First-principles data

When cubic LiI (Fm-3m) is calculated with revPBE (remark: without LO-TO splitting), the top optical phonon is 89 cm-1. Experiment gives LiI (Fm-3m) a highest zone-centre phonon of 144 cm⁻¹ (film, far-infrared transmission).